Ni₈Sn₃ in C2/m | PBEsol | cell volume per atom: 12.7 Å3/atom
TiPdGe in P6̄2m, uniaxially strained by +0.8% along [0001] | PBEsol | cell volume per atom: 15.3 Å3/atom [experimental value: unstrained TiPdGe (P-62m): volume 15.52 Å³/atom (293 K, diffraction)]
Mg₂Ni₁₀As₃P in C2 | r2SCAN | cell volume per atom: 12.9 Å3/atom
GaBNP in C2/m | vdW-DF2 | cell volume per atom: 15.5 Å3/atom
Mg₂AgF₅ in Cmcm, +2% (001) biaxial strain | PBEsol | cell volume per atom: 12.8 Å3/atom
Si₅C₃ in P4̄m2, 3 GPa | N12 | cell volume per atom: 10.9 Å3/atom
Sr₄WSnO₈ in P4/mmm | r2SCAN | cell volume per atom: 14.5 Å3/atom
AuTaBr₆ in R3̄ | r2SCAN | cell volume per atom: 28.9 Å3/atom
Sr3As2O8 in R-3m | SevenNet-0 (machine-learned potential) | cell volume per atom: 14.5 Å3/atom
ScAg₅As in P4/mmm | r2SCAN+rVV10 | cell volume per atom: 18.9 Å3/atom
MnSn₂ in I4/mcm | PBEsol | cell volume per atom: 18.7 Å3/atom [experimental value: volume 19.94 Å³/atom (157 K, diffraction)]
PtZn₂Cu₄ in R3m | PET-OMat-S (machine-learned potential) | cell volume per atom: 13.3 Å3/atom
ScInGaAlS₆ in R3 | HSE06 | cell volume per atom: 19.7 Å3/atom
PtPdNi₃ in Imm2 | MACE-MPA-0 (machine-learned potential) | cell volume per atom: 13.0 Å3/atom
SrCaIn₂Al₂Te₈ in P422 | PBEsol | cell volume per atom: 32.8 Å3/atom
CoGe2 in C2/m | PBEsol | cell volume per atom: 14.1 Å3/atom
FeCo2Se4 in C2/m | PBEsol | cell volume per atom: 15.3 Å3/atom
V₃WCN₂ in Imm2, +2.4% (010) biaxial strain | r2SCAN | cell volume per atom: 10.4 Å3/atom
Ag₂BiAsSe₄ in Imma, 2 GPa | SevenNet-l3i5 (machine-learned potential) | cell volume per atom: 23.0 Å3/atom
CClF₃ in Cmc2₁, 4 GPa | LDA | cell volume per atom: 11.8 Å3/atom
BaPtBiO₆ in P312 | r2SCAN | cell volume per atom: 16.5 Å3/atom
Na2InAlS4 in I-4 | PBEsol | cell volume per atom: 24.1 Å3/atom
TiAl3-type VPt₃, ferromagnetically ordered | PBEsol | cell volume per atom: 14.4 Å3/atom [experimental value: VPt3 (I4/mmm): volume 14.58 Å³/atom (diffraction)]
La₂PdAs₂ in P6₃/mmc, 1 GPa | PBEsol | cell volume per atom: 24.2 Å3/atom
Au₆CdPb in Pmm2 | HSE06 | cell volume per atom: 19.3 Å3/atom
LaPtGaN in P4/nmm, uniaxially strained by +2.4% along [100] | r2SCAN | cell volume per atom: 17.8 Å3/atom
Li5PTe in P4/mmm | PBEsol | cell volume per atom: 16.7 Å3/atom
Mg₂SbN₃ in C2/c | PBEsol | cell volume per atom: 12.7 Å3/atom
SnGeSe₂ in Fd3̄m | PET-OMAD-S (machine-learned potential) | cell volume per atom: 23.8 Å3/atom
Ba₃Pb₂Ge₂ in Immm | r2SCAN | cell volume per atom: 36.2 Å3/atom
Sn2ZrS3Te3 in P3m1, +0.8% uniaxial strain along [11-20] | r2SCAN+rVV10 | cell volume per atom: 27.6 Å3/atom
U₂IrC₂ in I4/mmm | PBEsol | cell volume per atom: 14.5 Å3/atom [experimental value: volume 15.12 Å³/atom (diffraction)]